| Compound | Space group | Functional | Result | experiment |
|---|---|---|---|---|
| LiGeSbTe3 (10-1) surface | Cm | r2SCAN+rVV10 | surface energy per unit area 0.38 J/m² | - |
| ZnMnAl4Se8 | P-4 | DFT (r2SCAN) | maximum atomic magnetic moment μ_max 4.30 μB; net magnetization 0.00 T; magnetic energy difference ΔE = E_other − E_FM (lowest-energy other order) -4 meV per magnetic atom | - |
| potassium ditellurite | C2/c | DFT (r2SCAN) | electron polaron level depth (E_CBM − ε_pol) 1.61 eV; energy gain on self-trapping of an excess electron 0.68 eV; Te-centered electron polaron level depth 1.61 eV | - |
| Ti4V3Mn5 | Amm2 | DFT (r2SCAN) | enthalpy of formation -0.14 eV/atom | - |
| MgFe2O6 | P-31m | DFT (r2SCAN) | maximum atomic magnetic moment μ_max 2.20 μB; net magnetization 0.00 T; magnetic energy difference ΔE = E_other − E_FM (lowest-energy other order) -24 meV per magnetic atom | - |
| MAX-phase Ta2GaC (0001) surface | - | the study of adsorption in BEEF-vdW (on RPBE's structures) | BEEF-vdW ensemble spread of the H* binding energy 0.07 eV | - |
| bismuth tetroxide | C2/c | DD-RSH-CAM with spin-orbit coupling | theoretical bandgap 2.88 eV | optical gap 2.0 eV (at an unstated temperature) |
| Th2Cu (211) surface | I4/mcm | DFT (r2SCAN) | r2SCAN E_ad(OH) -2.09 eV | - |